Calculated properties

Compound  Space group  measured  Theory  Bulk modulus [GPa]
Ca2(O2)F2  C2/m, no. 12  -  r2SCAN+rVV10  98
TiNb4BeZn2  I4/mcm, no. 140  -  DFT (PBEsol)  159
Al7B18  P6/mmm, no. 191  -  DFT (r2SCAN)  186
IrZn5  P3m1, no. 156  -  DFT (PBEsol)  124
CaRh2O4  Fd-3m, no. 227  -  DFT (r2SCAN)  175
W3Al  Fm-3m  -  DFT (r2SCAN)  260
Ga9As8N  P1, no. 1  -  r2SCAN+rVV10  81
Li13Ni6Ge5O21F3  Cm, no. 8  -  DFT (r2SCAN)  131
PbLa4Si3O13  P6_3, no. 173  -  DFT (r2SCAN)  124
CoAl(BO3)2  R32  -  DFT (r2SCAN)  234
CdGa2SnAs4  I-4, no. 82  -  r2SCAN+rVV10  66
CaTi3N4  R-3m, no. 166  -  DFT (PBEsol)  240
HfTaB2  Amm2, no. 38  -  DFT (r2SCAN)  245
Na3Li3Fe2F12 fluoride garnet  -  -  DFT (r2SCAN)  48
Ag2Zn2GeSiTe6  P2_1, no. 4  -  DFT (r2SCAN)  26
Hf3ZrN4  Pm-3m  -  DFT (r2SCAN)  278
TiV2O6  P4_2/mnm, no. 136  -  r2SCAN+U  254
Sr2Ca4SnGeS8  Cm  -  r2SCAN+rVV10  52
ScVC2  R-3m, no. 166  -  DFT (r2SCAN)  236
ZrTe2S  P2_1/m, no. 11  -  r2SCAN+D4  21
Mg3CdPo4  I-42m, no. 121  -  r2SCAN+rVV10  34
KBa3AgHgBi2  Pmm2, no. 25  -  r2SCAN+rVV10  27
LiBeSiAsSe2  C222_1, no. 20  -  DFT (r2SCAN)  54
TaNb2VIr4Ge4  I-42m  -  DFT (r2SCAN)  207
ZrSiO4  Cmcm, no. 63  ZrSiO4 (zircon, I41/amd): bulk modulus = 227 GPa (single crystal, 298 K, assumed K' of 6.5; data considered anomalous, high-pressure X-ray diffraction)  DFT (r2SCAN)  110
Sc2AlB6  P6/mmm  -  DFT (r2SCAN)  199
Ca3N  R-3c, no. 167  -  DFT (r2SCAN)  27
PbAs2Te4  C2/m  -  r2SCAN+rVV10  28
wurtzite BAs  P6_3mc, no. 186  BAs (zinc blende, F-43m): bulk modulus = 148 GPa  r2SCAN+rVV10  144
FeTiTaO6  P4_2nm, no. 102  -  r2SCAN+U  227
InAlO3  R3m  -  DFT (r2SCAN)  207
KIn4(PF6)4I  I4  -  r2SCAN+rVV10  21